DFT results

Task: estimate the PBEsol result for Al3Ni2Mo (P4/mmm, No. 123).
Answer: enthalpy of formation -0.47 eV per atom

Task: estimate the LDA result for W2SiGe (Cmmm, No. 65) (remark: doubtful: it includes the strain energy of another functional's geometry).
Answer: enthalpy of formation 0.28 eV per atom

Task: estimate the PBEsol result for Na2Hf2O5 (C2/m) (-0.75% uniaxial strain along [100]).
Answer: theoretical direct band gap 3.493 eV

Q: What does MACE-MPA-0 (machine-learned potential) give for TaP (I41md) (+1.6% biaxial strain in the (001) plane)?
A: The atomic volume is 15.8 A^3/atom.

Task: estimate the PBEsol result for CoP2O6 (P-31m) (on the lattice of CoAs2O6).
Answer: theoretical band gap 0.33 eV

Q: What does r2SCAN give for Rh2RuHfB (P4/mmm, No. 123)?
A: The phonon-induced electrical resistivity parallel to the basal plane at room temperature is 49.40 micro-ohm cm, the ρ_c (phonon-limited, 300 K) is 25.86 micro-ohm cm, the λ is 0.495 and the electronic MFP λ_e (T = 300 K) is 4.691 nm.

Q: What does PBEsol give for V2Ti (I4/mmm, No. 139)?
A: The density of electronic states g(E) within roughly 0.2 eV on either side of the Fermi level is 1.525 states/eV per atom, the average Fermi velocity is 2.773 10⁵ m/s, the G_Hill is 38.89 GPa, the E_VRH is 107.8 GPa, the c11 is 255.3 GPa and the c12 is 104.8 GPa.

Task: estimate the PBEsol result for CdK2GeS4 (C2, No. 5).
Answer: hole conductivity effective mass (directional harmonic mean) 0.919 mₑ, G_Hill 9.93 GPa, E_VRH 26.46 GPa, Poisson's ratio (Hill) 0.332 and polycrystalline longitudinal elastic wave velocity v_l 3.580 km/s

Q: What does SCAN give for PtSi2 (Fm-3m, No. 225)?
A: The density of electronic states g(E) within roughly 0.2 eV on either side of the Fermi level is 0.230 states/eV per atom.

Q: What does r2SCAN give for Ag2CaS2 (P-3m1, No. 164)?
A: The Θ_D (elastic) is 289.4 K.

Task: estimate the rVV10 result for Pb2CdO2I2 (C2/m).
Answer: lowest zone-centre optic mode frequency (negative when imaginary) 47.60 cm-1

Q: What does HSE12s give for Zn2MgO3 (I-4m2, No. 119) (-0.75% biaxial strain parallel to (110))?
A: The theoretical direct band gap is 3.574 eV.
Experiment gives Zn2MgO3 (alloy, P63mc) a band gap of 3.99 eV (film, optical transmission).

Q: What does EAM (force field) give for Ni3W4 (P6/mmm, No. 191)?
A: The bulk modulus B is 210 GPa.

Q: What does HSE06 give for KGe2H3O5 (P1)?
A: The lowest zone-centre optic mode frequency (negative when imaginary) is 54.64 cm-1.

Task: estimate the PET-OMAD-S (machine-learned potential) result for AlRbPH (P6_3mc, No. 186) (-1.5% biaxial strain parallel to (0001)).
Answer: atomic volume 20.9 A^3/atom

Q: What does r2SCAN give for Sn3CdCaO8 (Cm, No. 8) (same cell size and shape as SrCaSn3O8)?
A: The ⟨d_NN⟩ is 2.111 Å and the ⟨d_NN⟩ (Cd site, 6-fold coordination) is 2.444 Å.

Task: estimate the AM05 result for Bi2Ca2Sr2S (I4/mmm, No. 139) (remark: without LO-TO splitting).
Answer: highest optical phonon frequency at Γ 386 cm-1

Q: What does r2SCAN+rVV10 give for NiV2Si2 (Immm, No. 71)?
A: The density of electronic states g(E) within roughly 0.2 eV on either side of the Fermi level is 0.446 states/eV per atom.

Task: estimate the MS-PBEl result for α-Ta (under uniaxial strain of +1.2% in the [111] direction).
Answer: density of electronic states g(E) within roughly 0.2 eV on either side of the Fermi level 1.335 states/eV per atom, average Fermi velocity 6.058 10⁵ m/s, direction-averaged Drude plasma frequency 9.119 eV, ω_p (basal plane) 9.126 eV, Drude ħω_p (c-axis component) 9.107 eV and direction-averaged resistivity scaling figure of merit (ρ_0λ) 4.129 10⁻¹⁶ Ω m²
Experimentally, unstrained Ta (Im-3m) has a plasma energy of 7.2 eV (295 K, Drude fit) and a plasma energy of 6.2 eV.

Task: estimate the PET-OMat-S (machine-learned potential) result for V3CN2 (Immm, No. 71).
Answer: G_Hill 142.8 GPa, E_VRH 368.8 GPa, Poisson's ratio (Hill) 0.291, polycrystalline longitudinal elastic wave velocity v_l 8.977 km/s, transverse wave speed c_T in a polycrystalline solid 4.877 km/s and Θ_D (elastic) 782.1 K

Task: estimate the HSE06 result for NbPdSi (P-62m).
Answer: theoretical band gap 0.00 eV

Task: estimate the LDA result for InAlS3 (Cc).
Answer: atomic volume 22.5 A^3/atom

Task: estimate the rVV10 result for PtZrHfTe6 (Cm, No. 8).
Answer: enthalpy of formation -0.59 eV per atom

Q: What does r2SCAN give for Al2B3N5 (I-4m2) (at 4 GPa)?
A: The unit cell dimension a is 2.730 Å, the lattice parameter c is 20.00 Å, the theoretical density is 3.485 g/cc, the ⟨d_NN⟩ is 1.674 Å, the minimum first-shell distance around N is 1.615 Å and the maximum distance from N to its first-shell neighbors is 1.810 Å.